Within GGA-PBEsol, KB3O5 [P21/c] is found to have a lattice parameter a of 9.331 Å, a b-axis lattice constant of 6.668 Å, a unit-cell parameter c of 21.142 Å and a β of 94.14 deg. Within BEEF-vdW, ZnWO$_4$ [P2/c, No. 13] is found to have a lattice parameter a of 4.753 Å, a b-axis lattice constant of 5.862 Å, a unit-cell parameter c of 4.968 Å and a β of 90.90 deg. Experimentally, it has a = 4.684, b = 5.71, c = 4.922 Å (monoclinic wolframite, powder, diffraction, on the paper's own axes). B2 YAg was studied in r2SCAN0, where its lattice parameter a equals 3.633 Å. Measurements on it find a = 3.61 Å (diffraction). tetragonal LaC$_2$ [I4/mmm, No. 139] was studied in PBE0, where its lattice parameter a equals 3.941 Å and its unit-cell parameter c equals 6.545 Å. In experiments on it, a = 3.934, c = 6.572 Å (CaC2 type, 297 K, neutron diffraction). chalcopyrite ZnSnAs2 [I-42d] was studied in revPBE, where its stiffness matrix element C33 equals 77.4 GPa, its stiffness matrix element C44 equals 38.5 GPa and its stiffness matrix element C66 equals 38.4 GPa. Within QSGW with the vertex, tetragonal TlSe (r2SCAN+rVV10 optimized structure) is found to have a theoretical minimum direct band gap of 1.46 eV. In experiments on it, the smallest direct gap is 0.99 eV (in the basal plane, polarised optical measurement). ZrGeTe$_4$ [Cmc2$_1$, No. 36] (r2SCAN+rVV10 optimized structure) was studied in PBE0, where its theoretical VBM–CBM gap equals 1.33 eV. Experimentally, ZrGeTe4 (Cmc21) has an optical gap of 0.5 eV (roughly, an indirect gap, at room temperature, from a Tauc plot, on bulk flakes). Mn$_2$ZnAs$_2$ [P$\bar{3}$m1, No. 164] was studied in PBE0, where its theoretical minimum direct band gap equals 1.99 eV. MgO [Fm-3m] was studied in MS2, where its stiffness matrix element C33 equals 311 GPa, its stiffness matrix element C44 equals 154 GPa and its stiffness matrix element C66 equals 154 GPa. In experiments on MgO (Fm-3m), the C44 is 156.13 GPa (single crystal, 298 K). 3C-SiC [F-43m] was studied in revPBE, where its ΔH$_f$ equals -0.17 eV atom⁻¹. Experiment gives it a formation enthalpy of -65.3 kJ/mol (cubic, beta, 298.15 K). Within B3LYP, NaBrO3 [P213] is found to have a lattice parameter a of 6.789 Å. As measured, it has a = 6.72 Å (G0_1 (NaClO3 type), diffraction). Within r²SCAN, BaAl$_4$Se$_7$ [Pc, No. 7] is found to have an E$_{coh}$ of 4.14 eV atom⁻¹. Gd$_4$GaSbS$_9$ [Aea2, No. 41] (with r2SCAN cell and atomic positions) was studied in r2SCANh, where its theoretical VBM–CBM gap equals 3.13 eV. As measured, it has a band gap of 2.41 eV (orthorhombic). celestine (SrSO4) [Pnma] was studied in PBE+D3, where its high-frequency dielectric constant ε$_∞$ equals 2.81. TlTaS$_3$ [Pnma, No. 62] was studied in HSE, where its theoretical minimum direct band gap equals 1.25 eV. In the lab, it shows an optical gap of 0.78 eV (at an unstated temperature). Within vdW-DF2, CaF2 [Fm-3m] is found to have a ΔH$_f$ of -4.30 eV atom⁻¹. When CaF2 (Fm-3m) is measured, the formation enthalpy is -1228 kJ/mol, or -4.2425 eV/atom (298 K). SrO$_2$ [I4/mmm, No. 139] was studied in r2SCAN0, where its theoretical minimum direct band gap equals 5.63 eV. Within GGA-PBE, Ag2MoI4O14 [C2/c] is found to have a mean atomic volume of 15.7 Å^3/atom. Experiment gives Ag2MoI4O14 (C2/c) a volume of 14.80 Å³/atom (293 K, diffraction). Within BEEF-vdW, defect chalcopyrite CdIn2Te4 [I-4] is found to have a lattice parameter a of 6.452 Å and a unit-cell parameter c of 12.792 Å. Experimentally, it has a = 6.192, c = 12.38 Å (tetragonal). chalcopyrite CuGaSe$_2$ (with r2SCAN cell and atomic positions) was studied in PBEsol-1/2, where its theoretical VBM–CBM gap equals 1.20 eV. As measured, it has a band gap of 1.68 eV (bulk). Within r2SCAN0, La$_4$InSbS$_9$ [P4$_1$2$_1$2, No. 92] is found to have a ΔH$_f$ of -2.00 eV atom⁻¹. orthorhombic ZnBi2B2O7 [Pba2] was studied in r²SCAN, where its orientation-averaged shear modulus G equals 49.1 GPa, its Young's modulus of a randomly oriented polycrystal equals 127 GPa, its polycrystalline Poisson's ratio ν equals 0.294, its stiffness matrix element C11 equals 174 GPa, its stiffness matrix element C12 equals 65.5 GPa and its stiffness matrix element C13 equals 72.5 GPa. B31 NiSi was studied in MS2, where its orientation-averaged shear modulus G equals 89.3 GPa, its Young's modulus of a randomly oriented polycrystal equals 230 GPa, its polycrystalline Poisson's ratio ν equals 0.288, its stiffness matrix element C11 equals 287 GPa, its stiffness matrix element C12 equals 178 GPa and its stiffness matrix element C13 equals 96.2 GPa. As measured, NiSi (Pnma) has a Young's modulus of 132 GPa (average in polycrystalline thin film). Within PBE+D3, FeB-type HfSi [Pnma, No. 62] is found to have a lattice parameter a of 6.825 Å, a b-axis lattice constant of 3.750 Å and a unit-cell parameter c of 5.203 Å. As measured, it has a = 6.889, b = 3.772, c = 5.223 Å (diffraction, on the paper's own axes).